Computed values

[phonons alone in r2SCAN, at 300 K] tetragonal Na₃Au₂ in #136: electron mean free path λ at room temperature (r2SCAN) = 14.4 nm
[r2SCAN+rVV10] cubic stannous sulfide in #198: formation energy per atom = -0.5 eV per atom [experiment: SnS (Pnma): formation enthalpy = -100 kJ/mol (298 K)]
[r2SCAN] orthorhombic TbNiC₂ (100) in #38, treated as non-magnetic: surface energy σ = 1.9 J/m²
[r2SCAN] rhombohedral CaSnN₂ in #166: K_0 = 158 GPa
[evGW0] hexagonal KZnAs in #194: calculated energy band gap = 1.6 eV
[r2SCAN] orthorhombic La₃PS₂ in #71: formation energy per atom = -2.3 eV per atom
[Boltzmann equation in the hybrid HSE06] orthorhombic YCo₃O₆ in #63, temperature: 300: direction-averaged lattice thermal conductivity κ_lat at room temperature from the HSE06 phonon BTE = 41.06 W/(m K), smallest principal value of the lattice thermal conductivity tensor at room temperature (HSE06) = 19.47 W/(m K), maximum-to-minimum directional phonon thermal conductivity ratio at room temperature from HSE06 = 2.9, mean fractional phonon linewidth ⟨Γ/ω⟩ at room temperature from HSE06 = 0.4 %, coherence fraction κ_C/κ_L at room temperature (HSE06, BTE) = 0.66 %
[r2SCAN+rVV10] 2H-vanadium(IV) telluride: ρ = 6.47 g/cc, decomposition energy (negative if stable) = 136 meV/atom, atomisation energy per atom = 3.72 eV per atom
[strained cells' stresses (r2SCAN+rVV10)] hexagonal antiperovskite Ba₃BiN: P-wave modulus M as provided to AMSET = 51 GPa
[r2SCAN] orthorhombic TaNb₆Al (201) in #25: surface energy σ = 2.4 J/m²
[r2SCAN] tetragonal SrNiGa₆ in #123: mean atomic volume = 18 Å³ per atom
[r2SCAN] triclinic Li₄Al₃Ge₃Nb₅O₂₅ in #1: high-frequency dielectric constant = 4.26, lowest optical phonon frequency = 54 cm^-1, highest Γ-point phonon frequency including LO–TO splitting = 1040 cm^-1, largest principal refractive index = 2.09, largest principal value of Z*(Nb) = 9.46 e
[HSE06] orthorhombic SrCr₂O₄ in #62: magnetization M = 0.0 μ_B/atom
[r2SCAN] Ta6AuIn in F4132: mean atomic volume = 18 Å³ per atom
[r2SCAN+rVV10] Cu2ZnS6 in Pnnm, (010) surface: surface energy σ = 0.5 J/m²
[r2SCAN] LiCoB4 in Cmmm: ρ = 3.73 g/cc, atomisation energy per atom = 5.32 eV per atom, electronic density of states at the Fermi level N(E_F) = 0.281 per eV per atom
[r2SCAN+U] rhombohedral SmCuO₃ in #167 (remark: 4f levels left out): calculated energy band gap = 0.9 eV
[PBE0] BaSr7Ac8Ga8Ti8O48 in F-43m, no spin: ρ = 7.37 g/cc
[AMSET without the carriers' screening of phonons (r2SCAN's bands fitted to HSE06's, with spin-orbit coupling)] Sr3LaBi3 in R3c, temperature: 600, bands: hse06, carriers: electrons, doping: 19: n-type Seebeck coefficient S (10¹⁹ cm⁻³, 600 K, AMSET) = -42 μV/K, peak n-type thermoelectric power factor S²σ at 600 K from AMSET = 8.0 μW/(cm K²), AMSET-calculated best-axis power factor (PF) at 600 K, maximized over electron concentration = 17.7 μW/(cm K²), ratio of the maximum n-type power factor along the best axis to the worst-axis power factor at the same carrier concentration (AMSET, 600 K) = 5.9, peak dimensionless figure of merit for electron carriers at 600 K with an assumed phonon thermal conductivity κ_ph = 0.37
[HSE06] beta-cristobalite-type germanium(IV) oxide in #122: calculated energy band gap = 5.8 eV [experiment: GeO2 (rutile, P42/mnm): band gap = 4.68 eV (10 K, optical absorption)]
[r2SCAN+rVV10 with independent particles and HSE06's gap] tetragonal Li₂BaSnS₄ in #121: ν_d = 17.9, variation of the optical absorption onset with polarisation = 0.06 eV, independent-particle electronic dielectric constant = 4.72, photovoltaic efficiency limit for an absorber thickness of 500 nm = 0.0 %, α at λ = 589 nm = 0.00 per μm
[a learned potential, at 300 K with vibrations, on a structure that the potential relaxed and DFT didn't] β-HfB₂O₅: V(300 K) from an ML potential including phonons = 8.49 Å³ per atom
[HSE06] trigonal Mg₁₂Se₂S₂₁ in #143, temperature: 300: BTE-calculated κ_latt in the direction of easiest heat flow at room temperature (DFT-HSE06) = 1.53 W/(m K), Tr(κ_L)/3 of the isotope-pure crystal at room temperature from the phonon Boltzmann equation with HSE06 = 1.47 W/(m K), fraction of the scattering of heat-carrying phonons arising from four-phonon (4ph) processes in an HSE06 Boltzmann transport calculation at room temperature = 22.9 %, phonon mean-free-path at a normalised accumulated thermal conductivity of 0.5 at room temperature (Peierls–Boltzmann equation, HSE06) = 3.6 nm, a-axis lattice thermal conductivity at room temperature (BTE, HSE06) = 1.41 W/(m K), κ_ph,b (300 K, HSE06 BTE) = 1.41 W/(m K)
[HSE06] triclinic KCN₃ in #1: mean atomic volume = 17 Å³ per atom